Formula, Symmetry, System, Method, Remark, Result, experimental value
YOI, Pmmn, -, rVV10, -, theoretical minimum direct band gap 3.340 eV, -
InSb3STe5, Pm, -, HSE06+D3(BJ), -, theoretical minimum direct band gap 0.812 eV, -
SrAg2Se2, P-3m1, -, PBEsol, -, theoretical minimum direct band gap 0.415 eV, -
Be3Hg2ZnS6, P3m1, biaxially strained by -2.4% in the (0001) plane, HSE06, -, theoretical minimum direct band gap 0.784 eV, -
PbMgC2O6, R-3, lattice fixed to that of BaMgC2O6, LDA+U, -, theoretical minimum direct band gap 4.309 eV, -
CdZn2PBr3, Pm, -, HSE06, -, theoretical minimum direct band gap 2.569 eV, -
CsRb2KS2, P-4m2, "+3.6% uniaxial strain along [100], other dimensions held", TPSS, -, theoretical minimum direct band gap 2.397 eV, -
GaB2N2P, I-4m2, on the lattice of AlB2N2P, r2SCAN, -, theoretical minimum direct band gap 1.206 eV, -
CsCdBiCl6, P312, lattice fixed to that of TlCdBiCl6, DD-r²SCANH, -, theoretical minimum direct band gap 6.351 eV, -
Cd3HgS3Te, Pmm2, -, r²SCANh, -, theoretical minimum direct band gap 0.956 eV, -
ZrIrZnIn, F-43m, uniaxially strained by -1% along [110], LAK, doubtful: the gap is so narrow that the bands may be crossed or inverted, theoretical minimum direct band gap 0.997 eV, -
Ag2CO3, P21/m, at 4 GPa, HSE06, -, theoretical minimum direct band gap 2.718 eV, -
CdHgSeTe, Pm, uniaxially strained by -1.6% along [001], sX-LDA, -, theoretical minimum direct band gap 0.269 eV, -
GeSi5, I-4m2, uniaxially strained by -1.6% along [001], B1WC, -, theoretical minimum direct band gap 1.059 eV, -
Ag2PbZrS2Se2, C2, -, PBEsol, doubtful: the gap is so narrow that the bands may be crossed or inverted, theoretical minimum direct band gap 0.636 eV, -
wurtzite GaP, P6_3mc, biaxially strained by +0.5% in the (11-20) plane, PBEsol, -, theoretical minimum direct band gap 1.286 eV, "GaP (P63mc): band gap = 2.19 eV (nanostructure, film, 10 K, photoluminescence excitation)"
YCd2AsO6, R3, -, HSE06, -, theoretical minimum direct band gap 3.538 eV, -
hexagonal delafossite YCuO2, -, biaxially strained by +1.6% in the (10-10) plane, PBE0, -, theoretical minimum direct band gap 4.880 eV, -
InGaAl2P2Sb2, P2, "+2.4% (001) biaxial strain, out-of-plane dimension fixed", HSE06, -, theoretical minimum direct band gap 0.783 eV; strain energy 12.96 meV per atom; mean biaxial stress (tension positive) 3.185 GPa, -
MgY2Se4, R-3m, -, r²SCAN+D3(BJ), -, theoretical minimum direct band gap 2.104 eV, -
CsAlTe2, C2, lattice fixed to that of CsGaTe2, HSE06, -, theoretical minimum direct band gap 3.104 eV, -
YAlO3, P3m1, "-3% (0001) biaxial strain, out-of-plane dimension fixed", PBEsol, -, theoretical minimum direct band gap 3.576 eV, -
BaCaPBr, R3m, lattice fixed to that of BaCaPCl, HSE06, -, theoretical minimum direct band gap 2.130 eV, -
zircon-type LuPO4, -, at p = 16 GPa, DD-RSH-CAM+SOC, -, theoretical minimum direct band gap 10.86 eV, LuPO4 (I41/amd) at ambient pressure: band gap = 8.3 eV
MgHgSe2, C2/m, -, WC, -, theoretical minimum direct band gap 1.148 eV, -
scheelite ScVO4, -, biaxially strained by -0.75% in the (001) plane, r²SCANh, -, theoretical minimum direct band gap 3.746 eV; strain energy 1.360 meV per atom; mean biaxial stress (tension positive) -2.844 GPa, "unstrained ScVO4 (I41/amd): optical gap = 3.49 eV (77 K, lowest band of the luminescence excitation spectrum)"
Al5Sb3Te3, Pmm2, -, sX-LDA, -, theoretical minimum direct band gap 1.164 eV, -
La3AlS6, P3m1, -, SCAN0, -, theoretical minimum direct band gap 2.741 eV, -
NaCuC2, P4/mmm, uniaxially strained by +0.5% along [100], PBEsol, -, theoretical minimum direct band gap 0.917 eV, -
MgSnCl6, R-3, -, HSE06, -, theoretical minimum direct band gap 3.676 eV; directionally averaged hole effective mass (harmonic mean) 1.070 m0; GH 18.48 GPa; E_VRH 44.35 GPa; elastic stiffness c11 41.96 GPa; elastic stiffness c12 6.27 GPa, -
half-Heusler TiPtGe, F-43m, +3% biaxial strain in the (110) plane, r2SCAN, -, theoretical minimum direct band gap 1.674 eV, -
BeCuGaTe3, Cm, -, mBEEF, -, theoretical minimum direct band gap 0.922 eV, -